Within r2SCAN, SrPt2Ge2 (P21/c) is found to have a net magnetization of 0.00 μ_B/atom.
Within r2SCAN, C15 PrFe$_{2}$ is found to have a heat of formation of 0.22 eV per atom.
Within r2SCAN with the gap of HSE06, with independent particles, AlSi4C4N (Cmc21) is found to have a maximum principal index of refraction at λ = 450 nm of 2.57.
CrAs (P6$_{3}$/mmc, no. 194) was studied in r2SCAN, where its computed band-gap energy equals 0.00 eV. In the lab, CrAs (MnP type, Pnma) shows a band gap of 0 eV (a metal, no gap).
La$_{2}$Pd$_{11}$Ga$_{3}$Th$_{4}$O$_{10}$ (P4mm, no. 99) was studied in r2SCAN, where its heat of formation equals -2.28 eV per atom.
The (11-20) surface of Ti2GaB2 (P-6m2) was studied in r2SCAN, where its work function Φ equals 3.73 eV.
Y$_{2}$WMoB$_{8}$ (Pmc2$_{1}$, no. 26) was studied in r2SCAN, where its V/N equals 10.6 A^3/atom.
RbNaIn2Te4 (P4/mcc) was studied in r2SCAN+rVV10, where its density ρ equals 5.30 g/cm³, its formation energy with respect to competing phases equals 3 meV per atom and its cohesive energy equals 2.97 eV per atom.
Within r2SCAN, Zn$_{2}$SiS$_{2}$ (Imm2, no. 44) is found to have an ε$_{∞}$ (r2SCAN) of 6.91.
Within Ziman's formula (on r2SCAN's electron-phonon coupling, with PBEsol's spin-orbit correction), Hf$_{2}$CN (P4/mmm, no. 123) (spin-orbit: if heavy) is found to have a temperature coefficient of the phonon-limited resistivity at 300 K (r2SCAN, with any spin-orbit correction) of 0.450 % per K.
Within Boltzmann equation in PET-MAD, on a structure that the potential relaxed and DFT didn't, Pt3TiO8 (P63mc) (temperature: 300, grain: 50) is found to have a coherence fraction κ$_{C}$/κ$_{L}$ at 300 K (MLIP, BTE) of 0.99 %, a relative contribution of four-phonon processes to the scattering of heat-carrying modes at 300 K, from the Boltzmann transport equation with a machine-learned potential of 3.0 %, a phonon mean-free-path at a normalised accumulated thermal conductivity of 0.5 at 300 K (Peierls–Boltzmann equation, ML interatomic potential) of 186.1 nm, a κ$_{L}$ along a at 300 K (MLIP, BTE) of 31.31 W/m-K, a MLIP-based phonon thermal conductivity in the b direction at 300 K from Boltzmann transport theory of 31.31 W/m-K and a MLIP-based BTE lattice thermal conductivity along c at 300 K of 15.02 W/m-K.
PtSbAs(100) (P2$_{1}$3, no. 198) was studied in r2SCAN, where its surface energy γ equals 0.99 J/m².
pyrochlore Nd$_{2}$Zr$_{2}$O$_{7}$ was studied in r2SCAN, where its V/N equals 14.0 A^3/atom. In the lab, it shows a volume of 13.86 Å³/atom (diffraction).
rutile ZnF$_{2}$ was studied in r2SCAN, where its V/N equals 11.6 A^3/atom. Experiment gives ZnF2 (P42/mnm) a volume of 11.56 Å³/atom (293 K, diffraction).
Within AMSET (on r2SCAN's bands), TlMg$_{2}$SbO$_{6}$ (R3, no. 146) (wavelength: 266, thickness: 1000, diameter: 30, bias: 2, gap: HSE06, bands: semilocal, shift: 0.76) (remark: with an input set by hand) is found to have an electron mobility in the photodiode of 118.3 cm2/V·s and a photodiode hole mobility μ$_{h}$ of 3.5 cm2/V·s.
Within r2SCAN, Bi4ZnSi3O13 (P63) is found to have a net magnetization of 0.00 μ_B/atom.